Within HSE06@PBE, MgZnSe2 [P3m1] is found to have a calculated Eg of 2.77 eV. Within DFT-PBEsol, ZrTa2Ge3 [P-3m1] is found to have a mass density of 10.15 g/cm^3, an avg. NN distance rNN of 2.619 angstrom, an a-axis length of 3.742 angstrom, a lattice parameter c of 9.054 angstrom and a mean bond length between the Ge site and its 6 nearest neighbours of 2.636 angstrom. NiAl2 [P-3m1] was studied in DFT-PBEsol (remark: without LO-TO splitting), where its highest phonon wavenumber at q = 0 (without LO–TO splitting) equals 359 cm-1. Pt2AgCuAl12 [P3m1] (at 20 gigapascals) was studied in MACE-MPA-0 (machine-learned potential), where its cell volume per atom equals 14.3 Å3/atom. Within MACE-MPA-0 (machine-learned potential), IrPdSi2 [Pmn21] (remark: without LO-TO splitting) is found to have a highest phonon wavenumber at q = 0 (without LO–TO splitting) of 376 cm-1. Within MACE-MPA-0 (machine-learned potential), HfTa2O6 [P-3m1] (remark: doubtful: it relaxed to a cell whose proportions differ from the given one's by over 8%) is found to have a single-crystal elastic constant C44 of 133.5 GPa. B2 potassium iodide (biaxially strained by +1.6% in the (110) plane) was studied in DFT (LDA), where its electron effective mass m* equals 0.27 m₀. When unstrained KI (NaCl structure, Fm-3m) is measured, the electron mass is 0.398 m_e (band mass, not polaron mass). MnPTe3 [C2/m] (biaxially strained by -3% in the (001) plane) was studied in rev-vdW-DF2, where its distance from phosphorus to the furthest atom in its first coordination sphere equals 2.186 angstrom and its out-of-plane strain normal to (001) equals 3.138 %. Zr2Mo2C3Si [P63mc] was studied in DFT-r2SCAN, where its a-axis length equals 3.206 angstrom, its lattice parameter c equals 23.15 angstrom, its mass density equals 7.068 g/cm^3, its avg. NN distance rNN equals 2.262 angstrom, its minimum first-shell distance around Si equals 2.586 angstrom and its distance from silicon to the furthest atom in its first coordination sphere equals 2.832 angstrom. rocksalt titanium nitride (biaxially strained by +1.6% in the (111) plane) was studied in MEAM (force field), where its cell volume per atom equals 9.7 Å3/atom. When unstrained TiN (Fm-3m) is measured, the volume is 9.51 Å³/atom (diffraction). RuRh [Pm-3m] was studied in DFT-PBE, where its cell volume per atom equals 14.4 Å3/atom. Sc2InGaSe6 [P-3m1] was studied in SevenNet-l3i5 (machine-learned potential), where its formation energy from the elements equals -0.88 eV per atom. Within DFT (LDA), SrTiO2Se [Pmm2] (remark: without LO-TO splitting) is found to have a highest phonon wavenumber at q = 0 (without LO–TO splitting) of 765 cm-1. Within DFT-r2SCAN, TiSn2GeO8 [Cmm2] is found to have a formation energy from the elements of -2.22 eV per atom. β-germanium nitride was studied in DFT-PBEsol, where its a-axis length equals 8.094 angstrom, its lattice parameter c equals 3.098 angstrom, its mass density equals 5.176 g/cm^3 and its avg. NN distance rNN equals 1.846 angstrom. Experimentally, Ge3N4 (P63/m) has a = 8.032 Å (powder diffraction). Experimentally, Ge3N4 (phase not stated) has a density of 5.25 g/cm³ (300 K). Within MACE-MPA-0+D3(BJ) (machine-learned potential), LiI [P63mc] is found to have a cell volume per atom of 30.9 Å3/atom. In the lab, LiI (Fm-3m) shows a volume of 27.00 Å³/atom (diffraction).